TiMo2 in No. 69, (010) surface plane, 6.9-Å-thick slab
functional: r2SCAN meta-GGA
remark: doubtful: it includes the strain energy of another functional's geometry
surface formation energy: 2.69 J m⁻²

Ag in No. 63
functional: PET-MAD-S 1.6 (machine-learned potential)
mean atomic volume: 17.5 Å3/atom
measured: Ag (Fm-3m): volume 16.87 Å³/atom (diffraction)

ordered Mg0.5Zn0.5Se in No. 156, (11-20) surface plane, 10.4-Å-thick slab
functional: r2SCAN+D4
calculated lowest direct bandgap: 2.861 eV

CoNiGeSi in Pmn21, (010) surface, 5.3 Å film
functional: DFT (PBEsol)
electronic density of states near the Fermi level (within about 0.2 eV): 1.009 states/eV per atom

ordered Hf0.5Ti0.5Si in No. 11, (110) surface plane, 15.1-Å-thick slab
functional: PW91
workfunction: 3.08 eV

TiMoSe4 in No. 187, bismuth dopant on a molybdenum site, 1 of 4 replaced
functional: GFN1-xTB (tight binding)
remark: doubtful: it relaxed to a cell whose proportions differ from the given one's by over 8%
electronic density of states near the Fermi level (within about 0.4 eV): 0.893 states/eV per atom

InSbSe3 in No. 160, sheet, thickness 1 layer
functional: PET-MAD-S 1.6+D3(BJ) (machine-learned potential)
formation energy per atom: -0.42 eV/atom

MnIrBr6 in No. 15
functional: vdW-DF-cx
formation energy per atom: -0.80 eV/atom

Pb5Zr3Ti2O15 in No. 8, gallium dopant on a lead site (site 3 of 5), 1 of 5 replaced
functional: DFT (PBEsol)
total magnetization of the cell: 1 μ_B

GeSb2Te4, sheet
functional: DFT-LDA
remark: doubtful
conduction band minimum below the vacuum level: 5.07 eV

CoAs in No. 62
functional: DFT (PBE)
electronic density of states near the Fermi level (within about 0.2 eV): 0.621 states/eV per atom
spin polarization near the Fermi level: 11.82 %
maximum local spin moment: 0.247 μ_B

Sn2Ge2Se3S5, sheet
functional: SCAN
electron band mass: 0.38 m₀